Calculated properties

At the HSE06 hybrid DFT level, Ba4Ge5Si3O20 in P1, #1 shows a theoretical Eg of 5.57 eV.
When WSi2 (I4/mmm) is measured, the work function is 4.62 eV. According to r2SCAN meta-GGA, WSi2(041) surface in C2/m, #12 has a work function Φ of 4.85 eV.
According to r2SCAN meta-GGA, AlNaO2 in P41212, #92 has a net spin moment of 0.00 Bohr magnetons per atom.
According to r2SCAN meta-GGA, Al4Rh5Cr31 in P4/mmm, #123 has a crystal density of 7.08 g/cm3, an E_hull (compound itself excluded from the hull) of 10 meV atom⁻¹, a cohesion energy of 3.97 eV atom⁻¹ and a N(EF) of 0.16 per eV per atom.
At the r2SCAN meta-GGA level, IrW in P4/mmm, #123 shows an incompressibility of 363 GPa.
At the r2SCAN meta-GGA level, Mo6Sc2O21 in R-3, #148 shows a V/N of 16.1 A^3/atom.
Measurements on SrTiO3 (I4/mcm) find a band gap of 3.26 eV (perovskite, single crystal, 3 K, optical absorption). At the GW (G₀W₀@r²SCAN) level, tetragonal SrTiO3 in I4/mcm (start: r²SCAN) shows a theoretical Eg of 3.64 eV.
According to HSE06 hybrid DFT, VO in Pmmn, #59 has a theoretical minimum vertical gap between the valence and conduction bands of 3.59 eV.